Calculated properties

MnC2O4·2H2O (C2/c); PBEsol+DMFT at 600 K, paramagnetic; max. local √⟨m_z²⟩ (DMFT): 4.88 μB; largest long-lived local moment along one axis in paramagnetic DMFT: 4.9 μB; paramagnetic DFT+DMFT gap: 2.9 eV
NaMn3O4 (C2/m); PBEsol+DMFT at 600 K, paramagnetic; max. local √⟨m_z²⟩ (DMFT): 4.74 μB; largest long-lived local moment along one axis in paramagnetic DMFT: 4.7 μB; Eg (DMFT, paramagnetic): 0.0 eV
Sr4Fe3ZrO12 (R-3, No. 148); PBEsol+DMFT at 600 K, paramagnetic; max. local √⟨m_z²⟩ (DMFT): 4.11 μB; largest long-lived local moment along one axis in paramagnetic DMFT: 4.0 μB; paramagnetic DFT+DMFT gap: 0.0 eV
Pb2CoWO6 (C2/m); PBEsol+DMFT at 600 K, paramagnetic; max. local √⟨m_z²⟩ (DMFT): 2.89 μB; largest long-lived local moment along one axis in paramagnetic DMFT: 2.9 μB; paramagnetic DFT+DMFT gap: 2.0 eV
Cs2Mn3S4 (Ibam, No. 72); PBEsol+DMFT at 600 K, paramagnetic; max. local √⟨m_z²⟩ (DMFT): 4.76 μB; largest long-lived local moment along one axis in paramagnetic DMFT: 4.7 μB; paramagnetic DFT+DMFT gap: 3.0 eV
spinel MnRh2O4; PBEsol+DMFT at 600 K, paramagnetic; max. local √⟨m_z²⟩ (DMFT): 4.82 μB; largest long-lived local moment along one axis in paramagnetic DMFT: 4.8 μB; paramagnetic DFT+DMFT gap: 2.2 eV
La2Mn2O3Se2 (I4/mmm); PBEsol+DMFT at 600 K, paramagnetic; max. local √⟨m_z²⟩ (DMFT): 4.79 μB; largest long-lived local moment along one axis in paramagnetic DMFT: 4.8 μB; paramagnetic DFT+DMFT gap: 3.1 eV [expt.: optical gap 1.56 eV (single crystal, dark exciton)]
Mn4O7 (P-1, No. 2); PBEsol+DMFT at 600 K, paramagnetic; max. local √⟨m_z²⟩ (DMFT): 3.96 μB; largest long-lived local moment along one axis in paramagnetic DMFT: 3.9 μB; paramagnetic DFT+DMFT gap: 1.5 eV